First-principles data

When GeC (space group R-3m) is calculated with PBE+D3(BJ) (remark: doubtful), the cell parameter along the c axis is 20.61 Å.
Measurements on unstrained Se (grey, P3121) find a density of 4.8 g/cm³ (298 K). Measurements on unstrained Se (γ, P3121) find a = 4.36, c = 4.96 Å. We ran r2SCAN+D3(BJ) on trigonal Se (space group P3221) (+1% biaxial strain in the (0001) plane) and found that its cell parameter along the c axis is 5.000 Å, its mass density is 4.780 g/cm^3, its ⟨dNN⟩ is 2.380 Å, its smallest first-neighbour distance of selenium is 2.380 Å, its longest Se bond length in the first coordination shell is 2.380 Å and its strain component in the direction normal to (0001) is -0.424 %.
In experiments on unstrained BN (α-BN, graphite type, P-6m2), a = 2.504, c = 6.674 Å. We ran rev-vdW-DF2 on BN (space group P-6m2) (-1.6% biaxial strain in the (0001) plane) (remark: doubtful) and found that its cell parameter along the c axis is 6.471 Å.
We ran PBEsol on Al4P3As (space group R3m) (+1% uniaxial strain along [11-20]) and found that its cell parameter along the c axis is 76.38 Å, its mass density is 2.706 g/cm^3, its ⟨dNN⟩ is 2.378 Å, its smallest first-neighbour distance of aluminum is 2.369 Å, its longest Al bond length in the first coordination shell is 2.454 Å and its mean transverse normal strain is -0.265 %.
In the lab, unstrained ZnSr2N2 (I4/mmm) shows a = 3.857, c = 12.935 Å (diffraction). When ZnSr2N2 (space group I4/mmm) (+2% biaxial strain in the (100) plane) is calculated with PBEsol, the cell parameter along the c axis is 12.97 Å, the mass density is 4.658 g/cm^3, the ⟨dNN⟩ is 2.135 Å, the smallest first-neighbour distance of zinc is 1.839 Å, the longest Zn bond length in the first coordination shell is 1.839 Å and the strain component in the direction normal to (100) is -1.082 %.
When InGa2P3 (space group I-4m2) (-1.2% uniaxial strain along [100]) is calculated with r2SCAN, the cell parameter along the c axis is 16.99 Å, the mass density is 4.397 g/cm^3, the ⟨dNN⟩ is 2.395 Å, the smallest first-neighbour distance of phosphorus is 2.366 Å, the longest P bond length in the first coordination shell is 2.522 Å and the mean transverse normal strain is 0.279 %.
We ran PBEsol on Al2YLaO6 (space group R32) (-2% biaxial strain in the (10-10) plane) and found that its cell parameter along the c axis is 12.60 Å, its mass density is 6.170 g/cm^3, its ⟨dNN⟩ is 1.967 Å and its strain component in the direction normal to (10-10) is 1.220 %.
When unstrained Ca3BN3 (P4/mmm) is measured, a = 3.549, c = 8.214 Å (diffraction). We ran PBEsol on Ca3BN3 (space group P4/mmm) (+0.75% uniaxial strain along [100]) and found that its cell parameter along the c axis is 8.055 Å, its mass density is 2.853 g/cm^3, its ⟨dNN⟩ is 1.895 Å, its smallest first-neighbour distance of nitrogen is 1.353 Å, its longest N bond length in the first coordination shell is 2.501 Å and its mean transverse normal strain is -0.164 %.
We ran PBEsol on SnTiMg2O6 (space group R3) (-3.6% biaxial strain in the (10-10) plane) and found that its cell parameter along the c axis is 13.46 Å, its mass density is 5.009 g/cm^3, its ⟨dNN⟩ is 1.941 Å, its smallest first-neighbour distance of tin is 1.983 Å, its longest Sn bond length in the first coordination shell is 2.186 Å and its strain component in the direction normal to (10-10) is 2.998 %.
We ran rev-vdW-DF2 on NbFeSe4 (space group P-6m2) (+1.5% uniaxial strain along [11-20]) and found that its cell parameter along the c axis is 12.20 Å, its mass density is 6.294 g/cm^3, its ⟨dNN⟩ is 2.506 Å, its smallest first-neighbour distance of iron is 2.422 Å, its longest Fe bond length in the first coordination shell is 2.432 Å and its mean transverse normal strain is -0.362 %.
When NbSiC2 (space group R3m) (-0.75% uniaxial strain along [1-100]) is calculated with PBEsol, the cell parameter along the c axis is 16.59 Å, the mass density is 4.982 g/cm^3, the ⟨dNN⟩ is 1.949 Å, the smallest first-neighbour distance of niobium is 2.038 Å, the longest Nb bond length in the first coordination shell is 2.158 Å and the mean transverse normal strain is 0.181 %.
In experiments on unstrained Si3N4 (β, P63/m), a = 7.59, c = 2.92 Å (powder, X-ray and electron diffraction). In experiments on unstrained Si3N4 (β, hexagonal, P63/m), the density is 3.19 g/cm³ (theoretical density). When β-Si3N4 (+1.6% biaxial strain in the (11-20) plane) is calculated with PBEsol, the cell parameter along the c axis is 2.957 Å, the mass density is 3.117 g/cm^3, the ⟨dNN⟩ is 1.743 Å, the smallest first-neighbour distance of nitrogen is 1.738 Å, the longest N bond length in the first coordination shell is 1.761 Å and the strain component in the direction normal to (11-20) is -1.188 %.
When unstrained NiAs (NiAs type, P63/mmc) is measured, a = 3.61, c = 5.03 Å. When unstrained NiAs (niccolite, P63/mmc) is measured, the density is 7.776 g/cm³ (X-ray density). We ran PBEsol on nickeline (NiAs) (+1% biaxial strain in the (10-10) plane) and found that its cell parameter along the c axis is 4.992 Å, its mass density is 7.925 g/cm^3, its ⟨dNN⟩ is 2.420 Å, its smallest first-neighbour distance of arsenic is 2.420 Å, its longest As bond length in the first coordination shell is 2.426 Å and its strain component in the direction normal to (10-10) is -1.184 %.
We ran PBE+D3(BJ) on Pb3ZnO4 (space group P4mm) (+1% uniaxial strain along [100]) and found that its cell parameter along the c axis is 9.092 Å, its mass density is 8.490 g/cm^3, its ⟨dNN⟩ is 2.222 Å, its smallest first-neighbour distance of oxygen is 2.027 Å, its longest O bond length in the first coordination shell is 2.360 Å and its mean transverse normal strain is -0.513 %.
We ran PBE on SnHfZn2O6 (space group R3) (-0.8% biaxial strain in the (10-10) plane) and found that its cell parameter along the c axis is 14.29 Å, its mass density is 7.411 g/cm^3, its ⟨dNN⟩ is 2.006 Å, its smallest first-neighbour distance of hafnium is 2.053 Å, its longest Hf bond length in the first coordination shell is 2.152 Å and its strain component in the direction normal to (10-10) is 0.580 %.
In the lab, unstrained ZrGeO4 (scheelite type, I41/a) shows a = 4.87, c = 10.57 Å. When ZrGeO4 (space group I41/a) (+1.2% biaxial strain in the (110) plane) is calculated with PBEsol, the cell parameter along the c axis is 10.67 Å, the mass density is 5.979 g/cm^3, the ⟨dNN⟩ is 1.841 Å, the smallest first-neighbour distance of oxygen is 1.782 Å, the longest O bond length in the first coordination shell is 1.789 Å and the strain component in the direction normal to (110) is -1.037 %.